First-principles data

crystal	space group	case	method	remark	result	observed
Bi$_2$Te$_3$	R$\bar{3}$m, #166	2D form, number of layers: 2	DFT-LDA	-	electron affinity (EA) 4.66 eV	Bi2Te3 (R-3m): electron affinity = 5.2 eV
TaFe	Pm$\bar{3}$m, #221	-	DFT-LDA	-	incompressibility 265 GPa	-
6H-PbI$_2$	P3m1, #156	-	PBE+D3(BJ)	-	atomic volume 41.9 Å3/atom	volume = 41.84 Å³/atom (diffraction)
Bi$_2$Sb$_2$Se$_3$STe$_2$	Pm, #6	2D form, number of layers: 2	PBE+D3(BJ)	doubtful	valence band maximum below the vacuum level 5.26 eV	-